Computed values

According to DFT (r2SCAN), Ti4ScN4 (P2/c) has a formation energy from the elements of -1.84 eV/atom.

According to DFT (r2SCAN), Ti5CN3 (R3m) has a formation energy from the elements of -1.55 eV/atom.

At the DFT (r2SCAN) level, Na2GaAlS4 (I-42m) shows a formation energy from the elements of -1.24 eV/atom.

According to r2SCAN+U, ScTi15O32 (Amm2) has a formation energy from the elements of -3.27 eV/atom.

According to HSEsol, Al16Pb7AgSe16S16 (P2) has a formation energy from the elements of -0.95 eV/atom.

According to optB86b-vdW, VK2SbSe2S3 (P21/m) has a formation energy from the elements of -0.87 eV/atom.

At the DFT (r2SCAN) level, AgVMoTeO8 (C2) shows a formation energy from the elements of -1.70 eV/atom.

According to DFT (r2SCAN), Gd8Lu4Al17Si3O45N3 (P1) has a formation energy from the elements of -3.37 eV/atom.

At the DFT (r2SCAN) level, BeMg2B5 (R-3m) shows a formation energy from the elements of -0.13 eV/atom.

At the r2SCAN+rVV10 level, IrSbP (P213) shows a formation energy from the elements of -0.42 eV/atom.

According to DFT (r2SCAN), Ag2SbAsO6 (Imma) has a formation energy from the elements of -1.03 eV/atom.

At the DFT (r2SCAN) level, NaLaGd6Zr2N10 (P-6m2) shows a formation energy from the elements of -1.66 eV/atom.

At the r2SCAN+rVV10 level, silicon ditelluride (P63mc) shows a formation energy from the elements of 0.04 eV/atom.

Measurements on KNbO3 (orthorhombic perovskite, Amm2) find a formation enthalpy of -1336 kJ/mol (powder, 298 K, oxide melt solution calorimetry with thermochemical cycle). According to hybrid DFT (HSE06), tetragonal perovskite potassium niobate has a formation energy from the elements of -2.59 eV/atom.

According to r2SCAN+rVV10, AlLi3Sb2 (Cmce) has a formation energy from the elements of -0.59 eV/atom.

At the r2SCAN+rVV10 level, CdSbP (C2) shows a formation energy from the elements of -0.05 eV/atom.

At the r2SCAN+rVV10 level, Li2Cs3Te2 (I4/mmm) shows a formation energy from the elements of -1.05 eV/atom.

At the hybrid DFT (HSE06) level, HfCa2O4 (Pbam) shows a formation energy from the elements of -3.33 eV/atom.

At the HSEsol level, Hg26BeS27 (F-43m) shows a formation energy from the elements of -0.29 eV/atom.

As measured, TiCo2Si (Fm-3m) has a formation enthalpy of -245.6 kJ/mol (powder, 298 K, high-temperature direct synthesis calorimetry). According to DFT (r2SCAN), Heusler TiCo2Si has a formation energy from the elements of -0.69 eV/atom.

According to r2SCAN+rVV10, Al7Ga6MoSb6As7N (R3) has a formation energy from the elements of -0.27 eV/atom.

According to DFT (r2SCAN), KSbS2 (P1) has a formation energy from the elements of -0.82 eV/atom.

According to DFT (PBEsol), V3C2 (Cmcm) has a formation energy from the elements of -0.59 eV/atom.

According to DFT (r2SCAN), TiScN2 (P63/mmc) has a formation energy from the elements of -1.97 eV/atom.

At the DFT (r2SCAN) level, Bi6Rh2Ni (Pnnm) shows a formation energy from the elements of -0.13 eV/atom.

At the DFT (r2SCAN) level, AlLa4Te3 (Pm-3m) shows a formation energy from the elements of -1.48 eV/atom.

According to DFT (r2SCAN), Co6Gd2Ba2B6Br (P4/nmm) has a formation energy from the elements of -0.52 eV/atom.

At the HSEsol level, Fr2Si4O9 (P63/m) shows a formation energy from the elements of -2.75 eV/atom.

According to DFT (r2SCAN), LaPtGa2 (Cmcm) has a formation energy from the elements of -0.96 eV/atom.

According to r2SCAN+rVV10, Mo2TbCsO8 (Pccm) has a formation energy from the elements of -2.69 eV/atom.

At the r2SCAN+U+rVV10 level, Mo2Ni6Sb2O17 (R32) shows a formation energy from the elements of -1.53 eV/atom.

According to DFT (r2SCAN), Ti3GaTl9O12 (P21) has a formation energy from the elements of -1.80 eV/atom.